Q: What does DFT (r2SCAN) give for In3AlP3As (space group P3m1, no. 156) (+0.75% uniaxial strain along [0001])?
A: The volume is 25 Å3/atom.

Task: estimate the mBJ result for Ga3Al2Sb2As3 (space group Imm2, no. 44).
Answer: CBM effective mass 0.09 m0

Task: estimate the DFT (PBEsol) result for copper(I) fluoride (space group Fm-3m, no. 225).
Answer: DOS within ~0.2 eV of EF 1.082 states/eV per atom and ⟨vF⟩ 1.575 10⁵ m/s

Experiment gives CdSO4 (Pmn21) a volume of 12.12 Å³/atom (diffraction).
Task: estimate the DFT (r2SCAN) result for cadmium sulphate (space group Cmcm, no. 63).
Answer: volume 12 Å3/atom

Task: estimate the DFT (PBEsol) result for FeCSe3 (space group R-3c, no. 167).
Answer: density 6.314 g/cm^3, mean nearest-neighbor separation 1.971 Å, unit-cell parameter a 5.758 Å, unit-cell edge length c 16.75 Å and mean distance between the Se site and its first-shell neighbors 1.865 Å

Q: What does DFT (PBE) give for ZnGeN2 (space group R3m)?
A: The single-crystal elastic constant C44 is 68.23 GPa.

Q: What does DFT (PBE) give for TiV2NbO8 (space group C2/m) (+1% biaxial strain in the (010) plane)?
A: The net magnetization is 0.2 Bohr magnetons per atom.

Q: What does rev-vdW-DF2 give for Zr4Se3S (space group Pm-3m)?
A: The ΔHf is -1.2 eV atom⁻¹.

Q: What does DFT (PBE) give for WMoGeSi3 (space group Amm2) (+3% uniaxial strain along [100])?
A: The energy relative to the unstrained structure is 14.59 meV atom⁻¹ and the uniaxial tensile stress (negative in compression) is 10.91 GPa.

Q: What does DFT (PBE) give for Ge3Si (space group P3m1, no. 156) (-1.5% biaxial strain in the (0001) plane)?
A: The energy relative to the unstrained structure is 5.909 meV atom⁻¹ and the direction-averaged in-plane stress σip (positive for tension) is -2.734 GPa.

Task: estimate the DFT (PBE) result for barium aluminum tantalate (space group Fm-3m, no. 225).
Answer: Hill-averaged shear modulus GH 93.28 GPa, Young's modulus E in the Hill approximation 234.4 GPa, Voigt-Reuss-Hill Poisson ratio ν_VRH 0.256, speed of sound (longitudinal, polycrystalline) 6.194 km s⁻¹ and S-wave velocity of the polycrystalline material 3.546 km s⁻¹

Q: What does LAK give for ZrTiN2 (space group C2/m) (C2/m order)?
A: The DOS within ~0.4 eV of EF is 0.382 states/eV per atom.

Q: What does DFT (r2SCAN) give for Pb4C3Ge (space group P-4m2, no. 115) (at 6 GPa)?
A: The volume change is -6.898 %.

Q: What does Stillinger-Weber (force field) give for Hg3S2Se (space group Cm, no. 8)?
A: The Hill-averaged shear modulus GH is 22.22 GPa, the Young's modulus E in the Hill approximation is 59.59 GPa, the largest normal-mode wavenumber at the simulation cell's Brillouin-zone center is 342.5 1/cm and the energy difference ΔE with respect to the Imm2 ordered configuration is 1.473 meV atom⁻¹.

Q: What does PBE+D3(BJ) give for HfSnCl8 (space group P2, no. 3) (remark: doubtful)?
A: The reciprocal of the direction-averaged inverse hole effective mass is 2.519 m0.

Q: What does PBE+U give for LiTi2Ni6O13 (space group R-3)?
A: The unit-cell parameter a is 7.705 Å and the unit-cell edge length c is 13.81 Å.

Task: estimate the DFT (PBEsol) result for SnZn3Zr4O12 (space group Im-3, no. 204).
Answer: incompressibility 195 GPa

Task: estimate the PET-OMat-S (machine-learned potential) result for MgHgZn2Te4 (space group P-4m2, no. 115) (-1.5% uniaxial strain along [100]).
Answer: lowest Γ-point phonon frequency excluding acoustic modes (imaginary reported as negative) 28.73 1/cm

When BaS (Fm-3m) is measured, the band gap is 3.81 eV (NaCl type, single crystal, 2 K, indirect, X conduction band to Γ valence band).
Q: What does rSCAN give for rock-salt BaS (space group Fm-3m)?
A: The theoretical band gap Eg is 2.5 eV.

Task: estimate the DFT (PBEsol) result for TiCoAg2Al2 (space group Amm2, no. 38).
Answer: DOS within ~0.2 eV of EF 0.613 states/eV per atom

Task: estimate the DFT (PBEsol) result for Nb2W3 (space group Fmmm, no. 69) (+3% biaxial strain in the (001) plane, other dimensions held).
Answer: DOS within ~0.2 eV of EF 0.566 states/eV per atom, energy relative to the unstrained structure 48.26 meV atom⁻¹ and direction-averaged in-plane stress σip (positive for tension) 15.20 GPa

Task: estimate the DFT (PBE) result for ZrNbBSi (space group R3m) (on the lattice of ZrNbCSi).
Answer: mean nearest-neighbor separation 2.379 Å and ⟨dNN⟩ (B site, 6-fold coordination) 2.301 Å

Task: estimate the DFT (PBEsol) result for C2Si3 (space group Cm) (-3.6% uniaxial strain along [100]).
Answer: DOS within ~0.2 eV of EF 0.121 states/eV per atom, energy relative to the unstrained structure 14.51 meV atom⁻¹ and uniaxial tensile stress (negative in compression) -11.14 GPa

Q: What does PET-MAD-S 1.6 (machine-learned potential) give for WNbO4 (space group Cmmm, no. 65) (+3% biaxial strain in the (001) plane)?
A: The volume is 12 Å3/atom.

Task: estimate the PET-OMat-S (machine-learned potential) result for HgZn2Pb (space group F-43m, no. 216).
Answer: lowest Γ-point phonon frequency excluding acoustic modes (imaginary reported as negative) 16.65 1/cm

Q: What does DFT (r2SCAN) give for In4YSc3N8 (space group P3m1, no. 156)?
A: The volume is 15 Å3/atom.

Task: estimate the MACE-MPA-0+D3(BJ) (machine-learned potential) result for CTi2O6 (space group C2, no. 5) (remark: without LO-TO splitting).
Answer: maximum zone-center phonon frequency (no LO-TO splitting) 947 1/cm

Task: estimate the DFT (PBE) result for CsKClI (space group R3m) (+3.38% shear strain between [1-100] and [0001]).
Answer: mean nearest-neighbor separation 3.383 Å, shortest K–neighbor distance in the first coordination shell 3.269 Å and distance from K to its farthest first-shell neighbor 3.584 Å

Task: estimate the SevenNet-0 (machine-learned potential) result for a freestanding sheet of Sb2Se2Te (-1.5% biaxial strain in its plane).
Answer: lowest Γ-point phonon frequency excluding acoustic modes (imaginary reported as negative) 35.10 1/cm

Measurements on Pb0.5Sr0.5TiO3 (alloy) find an optical gap of 3.55 eV (film).
Q: What does rSCAN give for SrPbTi2O6 (space group Imm2)?
A: The theoretical band gap Eg is 2.4 eV.

Task: estimate the DFT (PBE) result for Ga2AsSb (space group Pmm2, no. 25) (+2.4% biaxial strain in the (100) plane).
Answer: unit-cell parameter a 4.188 Å, lattice constant b 13.06 Å, unit-cell edge length c 6.094 Å, density 5.022 g/cm^3, mean nearest-neighbor separation 2.586 Å and shortest As–neighbor distance in the first coordination shell 2.545 Å

Q: What does MACE-MPA-0 (machine-learned potential) give for MgSi2 (space group P-3m1, no. 164) (remark: without LO-TO splitting)?
A: The maximum zone-center phonon frequency (no LO-TO splitting) is 384 1/cm.